At the r²SCAN level, C1 N4 Ti8 (P-4m2) shows a formation enthalpy of -1.4 eV/atom. At the r²SCAN level, Au2 Cu2 O3 (I41/amd) shows a formation enthalpy of -0.4 eV/atom. According to r²SCAN+U, TiGe2V2O10 (P42/mnm) has a formation enthalpy of -2.4 eV/atom. According to r²SCAN+rVV10, Ga7 K2 Te1 (R-3m) has a formation enthalpy of -0.3 eV/atom. According to r²SCAN, EuCo5 (Cmcm) has a formation enthalpy of 0.1 eV/atom. At the r²SCAN level, Ca2 Ge3 O9 Sn1 (P-1) shows a formation enthalpy of -2.2 eV/atom. According to r²SCAN, Ni9Pt (P4/mmm) has a formation enthalpy of 0.0 eV/atom. Experiment gives Pt0.1Ni0.9 (alloy, Fm-3m) a formation enthalpy of -2.72 kJ/mol, or -0.0282 eV/atom (298 K, solid solution, from solid Pt and Ni). At the PBEsol level, Pd5 Pt1 Sb2 (Pbam) shows a formation enthalpy of -0.4 eV/atom. At the r²SCAN level, beta-gallium(II) sulfide shows a formation enthalpy of -0.8 eV/atom. Experimentally, GaS (P63/mmc) has a formation enthalpy of -210 kJ/mol (298 K, thermochemical tables). At the r²SCAN level, F48 Mg8 Po1 Si7 (P-1) shows a formation enthalpy of -3.5 eV/atom. At the r²SCAN level, B3 Be1 Zr2 (R-3) shows a formation enthalpy of -0.9 eV/atom. According to r²SCAN, Ni2GaSn2 (P-3m1) has a formation enthalpy of -0.1 eV/atom. At the r²SCANh level, CuAu-I ordered InGaAs2 shows a formation enthalpy of -0.4 eV/atom. According to r²SCAN, As1 B2 Fe1 Ni4 Zn2 (P4/mbm) has a formation enthalpy of -0.1 eV/atom. At the r²SCAN level, Ba2 Cu1 Pd6 S2 Sb8 Sc8 (P-4m2) shows a formation enthalpy of -1.2 eV/atom. According to r²SCAN, CoNi3Pt2 (Pm) has a formation enthalpy of -0.1 eV/atom.